Computed values

Formula, Symmetry, Functional, Result, experimental value
thortveitite-type In₂Ge₂O₇, "C2/m, no. 12", r2SCAN meta-GGA, ΔE_f -1.84 eV per atom, -
tetragonal Ni₂GaSi₃, "P-4m2, no. 115", r2SCAN meta-GGA, ΔE_f -0.38 eV per atom, -
monoclinic CuF₂, "P2₁/c, no. 14", r²SCAN+rVV10, atomic volume 11.3 Å3/atom, volume = 11.45 Å³/atom (diffraction)
orthorhombic KAlSiS₄, "I222, no. 23", r²SCAN+rVV10, ΔE_f -1.24 eV per atom, -